{"formula": "PtNiGeSi", "sg": "#31", "case": "under uniaxial strain of +3% in the [010] direction, other dimensions fixed", "xc": "MACE-MPA-0 (machine-learned potential)", "E_strain [meV per atom]": 8.386, "uniaxial normal stress (compression negative) [GPa]": 5.949}
{"formula": "nickel zinc boride (Ni7Zn5B3)", "sg": "#51", "xc": "GGA-PBE", "ΔEf [eV atom⁻¹]": -0.23}
{"formula": "Ag2CuSb", "sg": "Pmn21", "xc": "PBE+D3", "volume [Å3/atom]": 18.1}
{"formula": "HfVTi2O8", "sg": "Cmm2", "case": "+1% biaxial strain in the (100) plane, other dimensions held", "xc": "GGA-PBEsol", "remark": "doubtful", "spin polarization near the Fermi level [%]": 93.39, "E_strain [meV per atom]": 2.959}
{"formula": "BiCuSeO", "sg": "#129", "case": "(110) biaxial strain, ε∥ = -3%, ε⊥ = 0", "xc": "GGA-PBEsol", "lowest Γ-point phonon frequency excluding acoustic modes (imaginary reported as negative) [cm-1]": 63.81}
{"formula": "ordered In1.5Ga0.5S3", "sg": "#146", "case": "under uniaxial strain of +1.5% in the [11-20] direction, other dimensions fixed", "xc": "GGA-PBE", "mean nearest-neighbour (NN) spacing [angstrom]": 2.535, "shortest Ga–X distance (X in the first shell) [angstrom]": 2.449, "largest Ga–ligand distance in the first coordination shell [angstrom]": 2.616}
{"formula": "ZrGeTe", "sg": "#129", "xc": "PBE+D3(BJ)", "second-order elastic constant C44 [GPa]": 79.73}
{"formula": "Ta", "sg": "Im-3m", "xc": "AM05", "electronic density of states near the Fermi level (within about 0.2 eV) [states/eV per atom]": 1.281, "⟨vF⟩ [10⁵ m/s]": 6.207}
{"formula": "Zr4CAs4", "sg": "#139", "xc": "SCAN", "remark": "doubtful: it includes the strain energy of another functional's geometry", "ΔEf [eV atom⁻¹]": -0.53}
{"formula": "MoSeTe", "case": "two-dimensional structure, with the lattice vectors of HfSeTe", "xc": "HSE06 hybrid DFT", "remark": "doubtful", "vacuum work function [eV]": 5.25}
{"formula": "magnesium gallium aluminum selenide (MgGaAlSe4)", "sg": "#82", "xc": "r2SCAN+D4", "electron effective mass [m₀]": 0.24}
{"formula": "wurtzite AlSb", "sg": "P63mc", "xc": "GGA-PBEsol", "remark": "without LO-TO splitting", "highest-frequency Γ mode without LO–TO splitting [cm-1]": 319, "expt.": "AlSb (F-43m): highest zone-centre phonon 319 cm⁻¹ (infrared reststrahlen reflectivity)"}
{"formula": "WTeO6", "sg": "P4/mmm", "xc": "r2SCAN meta-GGA", "a [angstrom]": 3.778, "lattice parameter c [angstrom]": 7.542, "crystallographic density Dx [g/cm^3]": 6.285, "mean nearest-neighbour (NN) spacing [angstrom]": 1.886, "shortest O–X distance (X in the first shell) [angstrom]": 1.882, "largest O–ligand distance in the first coordination shell [angstrom]": 1.889}
{"formula": "Pd-Ni-Ag compound PdNiAg2", "sg": "#47", "case": "FM ordering", "xc": "rSCAN", "largest single-site spin moment (m_max) [Bohr magnetons]": 0.595}
{"formula": "ordered ZnSe0.4Te0.6", "sg": "#119", "case": "[001] axis strained uniaxially by -1.5%", "xc": "Stillinger-Weber (force field)", "E_strain [meV per atom]": 1.112, "uniaxial normal stress (compression negative) [GPa]": -0.888}
{"formula": "lead vanadium germanide (PbV5Ge6)", "sg": "#156", "case": "with the lattice vectors of PbSi5Ge6", "xc": "GGA-PBE", "remark": "doubtful", "electronic density of states near the Fermi level (within about 0.4 eV) [states/eV per atom]": 0.836, "spin polarization near the Fermi level [%]": 12.26, "largest single-site spin moment (m_max) [Bohr magnetons]": 0.626}
{"formula": "Ta-Co compound TaCo3", "sg": "#221", "case": "with the lattice vectors of FeCo3", "xc": "GGA-PBEsol", "electronic density of states near the Fermi level (within about 0.2 eV) [states/eV per atom]": 0.826, "⟨vF⟩ [10⁵ m/s]": 2.930, "G_VRH [GPa]": 195.9, "E_VRH [GPa]": 504.1, "second-order elastic constant C11 [GPa]": 574.1, "second-order elastic constant C12 [GPa]": 304.0}
{"formula": "SiO2", "sg": "#180", "case": "[1-100] axis strained uniaxially by -1.2%", "xc": "GGA-PBEsol", "volume [Å3/atom]": 13.8, "expt.": "unstrained SiO2 (P6222): volume 13.23 Å³/atom (diffraction)"}
{"formula": "TlBiSe2", "sg": "R-3m", "xc": "MACE-MPA-0 (machine-learned potential)", "volume [Å3/atom]": 31.1}
{"formula": "lithium iron cobalt oxide (LiFe2Co3O8)", "sg": "#160", "xc": "r2SCAN meta-GGA", "largest single-site spin moment (m_max) [Bohr magnetons]": 4.040}
{"formula": "Mg6N2PSb", "sg": "P4/mmm", "xc": "GGA-PBEsol", "hole effective mass (harmonic mean over directions) [m₀]": 0.226, "G_VRH [GPa]": 70.61, "E_VRH [GPa]": 167.8, "second-order elastic constant C11 [GPa]": 172.1, "second-order elastic constant C12 [GPa]": 51.34}
{"formula": "W-Ta compound W3Ta5", "sg": "#10", "xc": "PET-MAD-S 1.6 (machine-learned potential)", "K0 [GPa]": 170}
{"formula": "In2AlN2As", "sg": "#156", "xc": "GGA-PBEsol", "crystallographic density Dx [g/cm^3]": 5.909, "mean nearest-neighbour (NN) spacing [angstrom]": 2.101, "a [angstrom]": 3.203, "lattice parameter c [angstrom]": 11.37, "⟨d⟩ from the N site to its 4 NNs [angstrom]": 2.018}
{"formula": "ordered W0.5Mo0.5S1.5Te0.5", "sg": "#156", "xc": "PET-OMat-S+D3(BJ) (machine-learned potential)", "volume [Å3/atom]": 19.0}
{"formula": "BiSbS3", "case": "sheet", "xc": "GGA-PBE", "ΔEf [eV atom⁻¹]": -0.28}
{"formula": "ZrGeSi2O8", "sg": "P3m1", "xc": "AM05", "electron effective mass [m₀]": 0.88}
{"formula": "cesium aluminum oxide (CsAlO2)", "sg": "#227", "xc": "GGA-PBE", "crystallographic density Dx [g/cm^3]": 4.611, "mean nearest-neighbour (NN) spacing [angstrom]": 2.183, "a [angstrom]": 8.207, "⟨d⟩ from the Cs site to its 20 NNs [angstrom]": 3.463, "expt.": "a = 8.098 Å (diffraction)"}
{"formula": "ZnSbAsO", "sg": "P4/nmm", "case": "at 6 GPa", "xc": "r2SCAN meta-GGA", "volume [Å3/atom]": 16.0}
{"formula": "TaNbS5", "sg": "Pmm2", "xc": "GGA-PBE", "crystallographic density Dx [g/cm^3]": 4.498, "mean nearest-neighbour (NN) spacing [angstrom]": 2.353, "a [angstrom]": 4.698, "lattice constant b [angstrom]": 8.978, "lattice parameter c [angstrom]": 7.601, "avg. 1NN shell distance (S site) [angstrom]": 2.431}
{"formula": "ordered Ge0.5Si0.5O2", "sg": "#31", "xc": "GW (G0W0@PBE)", "calculated bandgap [eV]": 5.77}
{"formula": "KNa2AsO4", "sg": "#121", "xc": "HSE06 hybrid DFT", "calculated minimum direct band gap [eV]": 5.726}
{"formula": "Ga3Al3PAs5", "sg": "#156", "xc": "r2SCAN meta-GGA", "calculated bandgap [eV]": 1.53}